We ran DFT (r2SCAN) on Ba₂HgSbBi in Cmc2₁ and found that its lattice parameter a is 4.988 Å, its lattice constant b is 18.69 Å, its c-axis length is 8.402 Å, its crystal density is 6.834 g cm⁻³, its mean NN distance is 3.215 Å and its separation of the closest pair of atoms is 3.003 Å.

When beta-gallium monosulfide in P6₃/mmc is calculated with r2SCAN+D3(BJ), the lattice parameter a is 3.577 Å and the c-axis length is 15.47 Å. Experiment gives it a = 3.587 Å (GaS type).

When alpha-magnesium silver antimonide is calculated with DFT-PBEsol, the lattice parameter a is 9.145 Å and the c-axis length is 12.56 Å. Measurements on it find a = 9.176, c = 12.696 Å (295 K, powder XRD).

When Zr₂Pd₉Ga in P4/mmm is calculated with DFT (r2SCAN), the lattice parameter a is 3.975 Å and the c-axis length is 11.82 Å.

When the Mn_Co defect in CaCo₂BP in I4mm (1 in 10) is calculated with DFT (r2SCAN), the lattice parameter a is 3.623 Å, the c-axis length is 10.27 Å, the average bond length at the dopant site (4 nearest neighbors) is 2.066 Å and the atomic volume change ΔΩ/Ω0 is 0.392 %.

When Ta₅Ru in P4/mmm is calculated with DFT (r2SCAN), the lattice parameter a is 3.221 Å, the c-axis length is 9.941 Å, the crystal density is 16.20 g cm⁻³, the mean NN distance is 2.802 Å and the separation of the closest pair of atoms is 2.770 Å.

When the Ta_V defect (site 4 of 5) in V₁₂AuSi₃ in Pmmm (1 in 24) is calculated with DFT (r2SCAN), the lattice parameter a is 4.745 Å, the lattice constant b is 4.748 Å, the c-axis length is 9.449 Å, the average bond length at the dopant site (14 nearest neighbors) is 2.786 Å and the atomic volume change ΔΩ/Ω0 is 1.232 %.

When SrFeO₆I in P312 is calculated with hybrid DFT (HSE06) (remark: not the ground state; doubtful: two programs disagree under PBEsol), the lattice parameter a is 5.192 Å and the c-axis length is 5.361 Å.

When Nb2WS5Se in Cm is calculated with r2SCAN+D3(BJ), the lattice parameter a is 5.731 Å, the lattice constant b is 9.901 Å and the c-axis length is 6.406 Å.

When the Ni_Fe defect in Nb₂FePd in P4/mmm (12.5% Ni) is calculated with DFT (r2SCAN), the lattice parameter a is 2.815 Å, the c-axis length is 7.585 Å, the average bond length at the dopant site (12 nearest neighbors) is 2.688 Å and the atomic volume change ΔΩ/Ω0 is -0.003 %.

We ran DFT (r2SCAN) on Ba₄CoTaO₈ in Cmmm and found that its lattice parameter a is 5.826 Å, its lattice constant b is 13.11 Å and its c-axis length is 5.812 Å.

We ran DFT (r2SCAN) on Pd₈In₂Bi in Cmmm and found that its lattice parameter a is 5.696 Å, its lattice constant b is 5.701 Å and its c-axis length is 11.66 Å.

We ran DFT (r2SCAN) on sodium hexafluorobismuthate in R-3 and found that its lattice parameter a is 5.310 Å and its c-axis length is 15.37 Å. In experiments on it, a = 5.47 Å (powder).

When the Na_Ag defect in AgNCO in Cmcm (8.33% Na) is calculated with r2SCAN+D3(BJ), the lattice parameter a is 3.797 Å, the lattice constant b is 10.70 Å, the c-axis length is 5.853 Å, the average bond length at the dopant site (2 nearest neighbors) is 2.380 Å and the atomic volume change ΔΩ/Ω0 is 1.223 %.

When CoNi₄ in R-3m is calculated with DFT (r2SCAN), the lattice parameter a is 2.456 Å, the c-axis length is 30.30 Å, the crystal density is 9.245 g cm⁻³, the mean NN distance is 2.456 Å and the separation of the closest pair of atoms is 2.456 Å.

We ran DFT (r2SCAN) on the Bi_Te defect (4-fold site) in Nb₃Sb₂Te₅ in I-43m (1 in 20) and found that its lattice parameter a is 9.905 Å, its average bond length at the dopant site (4 nearest neighbors) is 2.987 Å and its atomic volume change ΔΩ/Ω0 is 0.303 %.

When the Si_B defect (site 2 of 2) in Al₅B₂N₇ in R3m (12.5% Si) is calculated with DFT (r2SCAN), the lattice parameter a is 2.975 Å, the c-axis length is 50.81 Å, the mean separation between the doped site and its nearest neighbour (NN) is 1.756 Å and the atomic volume change ΔΩ/Ω0 is 1.279 %.

When a 2D sheet of ScBiSb₂Se₆ is calculated with DFT (r2SCAN), the lattice parameter a is 4.006 Å, the lattice constant b is 7.121 Å and the z_max − z_min of the atomic positions is 6.805 Å.

We ran DFT (r2SCAN) on the Re_Pt defect in cooperite (platinous sulfide) (1 in 16) (remark: doubtful: the cell's symmetry or starting geometry may have kept it from a lower structure) and found that its lattice parameter a is 3.495 Å, its c-axis length is 6.134 Å, its average bond length at the dopant site (4 nearest neighbors) is 2.378 Å and its atomic volume change ΔΩ/Ω0 is 0.364 %.

When MgRuIn₂ in Cmcm is calculated with DFT (r2SCAN), the lattice parameter a is 3.445 Å, the lattice constant b is 10.49 Å and the c-axis length is 8.679 Å.

We ran DFT-PBEsol on a thin film exposing the (110) face of lithium chloride (about 12 Å thick) and found that its lattice parameter a is 3.927 Å, its lattice constant b is 9.252 Å, its mean NN distance is 2.270 Å and its z_max − z_min of the atomic positions is 10.37 Å.

We ran DFT (r2SCAN) on O substituting for N in Mn6FeGaN2 in Fm-3m (1 in 8) and found that its lattice parameter a is 7.875 Å, its average bond length at the dopant site (6 nearest neighbors) is 2.000 Å and its atomic volume change ΔΩ/Ω0 is 0.389 %.

We ran DFT (r2SCAN) on SrPtGe in P2₁3 and found that its lattice parameter a is 6.626 Å, its crystal density is 8.112 g cm⁻³, its mean NN distance is 2.689 Å and its separation of the closest pair of atoms is 2.404 Å. In experiments on SrPtGe (P213), a = 6.602 Å.

We ran DFT-PBEsol on a thin film exposing the (001) face of ScHfNi (about 8 Å thick (on the ordered crystal's own axes)) and found that its lattice parameter a is 4.444 Å, its lattice constant b is 6.377 Å, its mean NN distance is 2.487 Å and its z_max − z_min of the atomic positions is 6.466 Å.

We ran DFT (r2SCAN) on B substituting for Si in BaAg2SiSTe3 in Cm (1 in 4) and found that its lattice parameter a is 8.821 Å, its lattice constant b is 10.44 Å, its c-axis length is 6.601 Å, its mean separation between the doped site and its nearest neighbour (NN) is 1.883 Å and its atomic volume change ΔΩ/Ω0 is -3.530 %.

We ran DFT (r2SCAN) on ordered CuIn₀.₅Ga₀.₅O₂ in P-3m1 and found that its lattice parameter a is 3.138 Å and its c-axis length is 11.59 Å.

We ran DFT (r2SCAN) on SnHf2MoS8 in C2/m and found that its lattice parameter a is 12.12 Å, its lattice constant b is 7.268 Å and its c-axis length is 7.366 Å.

We ran DFT (r2SCAN) on CaPdAl₂Ge in Fmm2 and found that its lattice parameter a is 5.750 Å, its lattice constant b is 5.757 Å, its c-axis length is 11.46 Å, its crystal density is 4.782 g cm⁻³, its mean NN distance is 2.634 Å and its Ge–neighbour distance averaged over the 5 closest atoms is 2.638 Å.

When Gd₄PdGa₁₂ in Im-3m is calculated with DFT-PBEsol, the lattice parameter a is 8.538 Å.

We ran r2SCAN+D3(BJ) on P substituting for S (site 1 of 7) in TaMo3S7Te in P3m1 (1 in 28) and found that its lattice parameter a is 3.255 Å, its c-axis length is 24.86 Å, its average bond length at the dopant site (3 nearest neighbors) is 2.449 Å and its atomic volume change ΔΩ/Ω0 is 0.033 %.

We ran DFT (r2SCAN) on the Al_Sn defect in ordered Sn₀.₅Ge₀.₅O₂ in Cmmm (25% Al) and found that its lattice parameter a is 6.363 Å, its lattice constant b is 6.514 Å, its c-axis length is 2.992 Å, its average bond length at the dopant site (6 nearest neighbors) is 1.928 Å and its atomic volume change ΔΩ/Ω0 is -3.119 %.

We ran r2SCAN+D3(BJ) on the Cl_I defect in ZrIBr₂ in Amm2 (1 in 8) and found that its lattice parameter a is 6.343 Å, its lattice constant b is 12.42 Å, its c-axis length is 6.892 Å, its average bond length at the dopant site (2 nearest neighbors) is 2.537 Å and its atomic volume change ΔΩ/Ω0 is -1.492 %.